First-principles data

PBE+D4 predicts that a 2D sheet of InS (indium monosulfide) has an energy of formation of -0.54 eV per atom.

DFT (PBE) gives Ti2IrNiSi2 (P21/m) a density of 7.979 g/cm³, a mean distance to the nearest neighbour of 2.433 Å, a lattice constant a of 6.231 Å, a lattice constant b of 3.757 Å, a lattice constant c of 7.162 Å and a β of the conventional cell of 90.40 °.

r2SCAN meta-GGA predicts that orthorhombic F2 Mo1 O3 V1 (Cmcm, #63) has a largest spin moment on one atom of 2.470 μB.

HSE03 predicts that SrCaTi2O6 (Cmmm) (-2% biaxial strain in the (001) plane) has a calculated band gap of 3.18 eV.

PET-OMat-S (machine-learned potential) predicts that tetragonal Ge2 Pb1 Si1 (P-4m2, #115) has an energy of formation of 0.22 eV per atom.

DFT (PBEsol) gives In3P2As (Cm) a shortest distance from P to its first shell of neighbours of 2.543 Å and a longest distance from P to its first shell of neighbours of 2.572 Å.

rigid-ion Morse (force field) predicts that tetragonal ZrTiO4 (zirconium titanate) (I-4m2, #119) (+4.5% biaxial strain parallel to (001)) has an energy relative to the unstrained cell of 59.98 meV/atom and a mean in-plane stress, positive in tension of 15.42 GPa.

DFT (PBE) predicts that trigonal Pb2 Se3 Sn1 (P-3m1, #164) (at 3 GPa) has a lattice constant a of 4.278 Å, a lattice constant c of 10.49 Å, a density of 7.693 g/cm³, a mean distance to the nearest neighbour of 3.014 Å, a shortest distance from Pb to its first shell of neighbours of 3.044 Å and a longest distance from Pb to its first shell of neighbours of 3.050 Å.

PET-OMat-S (machine-learned potential) predicts that tetragonal Al2 Ga1 N3 (I4/mmm, #139) has a shear modulus (Hill average) of 170.6 GPa, a Young's modulus (Hill average) of 417.3 GPa, an elastic constant C11 of 533.4 GPa, an elastic constant C12 of 40.02 GPa, an elastic constant C13 of 183.3 GPa and an elastic constant C33 of 377.7 GPa.

r2SCAN meta-GGA gives rhombohedral As3 Ga2 In3 P2 (R3m, #160) a calculated smallest direct gap of 0.289 eV.

r2SCAN meta-GGA gives Hf3SnO8 (C222) an energy of formation of -3.37 eV per atom.

DFT (PBEsol) gives zincblende aluminum antimonide (-0.8% biaxial strain parallel to (001)) a density of 4.262 g/cm³, a mean distance to the nearest neighbour of 2.660 Å, a shortest distance from Al to its first shell of neighbours of 2.660 Å, a longest distance from Al to its first shell of neighbours of 2.660 Å and a strain normal to the (001) plane of 0.796 %. As measured, unstrained AlSb (F-43m) has a density of 4218 kg/m³, or 4.218 g/cm³ (298 K).

SevenNet-0 (machine-learned potential) predicts that cubic Ba1 Fe1 H6 Mg1 (F-43m, #216) has a lowest optical phonon at the zone centre (negative if imaginary) of -587.2 cm⁻¹.

DFT-LDA gives PtWS2Te2 (P3m1) a density of states within about 0.2 eV of the Fermi level of 0.505 states/eV per atom.

MACE-MPA-0 (machine-learned potential) predicts that TiBiRu2O6 (R3) (+1% biaxial strain in the (11-20) plane) has an energy relative to the unstrained cell of 0.684 meV/atom and a mean in-plane stress, positive in tension of 0.970 GPa.

MACE-MPA-0 (machine-learned potential) gives MoB2 (P63/mmc) a volume of 9.2 Å³ per atom. Experiment gives MoB2 (P6/mmm) a volume of 8.14 Å³/atom (diffraction).

CHGNet 0.3.0 (machine-learned potential) gives orthorhombic MnTe (manganese telluride) (Cmcm, #63) (+1.5% biaxial strain parallel to (001)) (remark: doubtful) a volume of 23.0 Å³ per atom. Measurements on unstrained MnTe (P63/mmc) find a volume of 24.89 Å³/atom (diffraction).

GFN1-xTB (tight binding) gives alpha-Si3N4 (P31c) (-1.6% biaxial strain in the (10-10) plane) a volume of 11.2 Å³ per atom. In experiments on unstrained Si3N4 (P31c), the volume is 10.49 Å³/atom (diffraction).

DFT (PBE) gives hexagonal Re1 Se4 Ti1 (P-6m2, #187) (remark: doubtful: it includes the strain energy of another functional's geometry) an energy of formation of -0.55 eV per atom.

DFT (PBE) predicts that orthorhombic Ag1 Mo1 (Cmmm, #65) (remark: doubtful: it includes the strain energy of another functional's geometry) has an energy of formation of 0.51 eV per atom.

HSE06@PBE predicts that tetragonal Mg2 N4 Si1 Sn1 (I-4, #82) (+1.6% [001] uniaxial strain) has a calculated smallest direct gap of 3.461 eV.

MACE-MPA-0 (machine-learned potential) predicts that ZrTi3Si3Ge (Pm) (-2.4% biaxial strain in the (001) plane) has an energy relative to the unstrained cell of 13.81 meV/atom and a mean in-plane stress, positive in tension of -5.838 GPa.

r2SCAN meta-GGA gives trigonal Au6 Cs4 S5 (P31m, #157) (at 2 GPa) a hole mass (harmonic mean over directions) of 2.145 m_e.

CHGNet 0.3.0+D3(BJ) (machine-learned potential) gives tetragonal F4 K1 Mn1 Tl1 (I4mm, #107) an elastic constant C44 of 6.39 GPa, a Poisson's ratio (Hill average) of 0.360, a longitudinal speed of sound in a polycrystal of 3.446 km/s, a transverse speed of sound in a polycrystal of 1.613 km/s and an elastic Debye temperature of 209.3 K.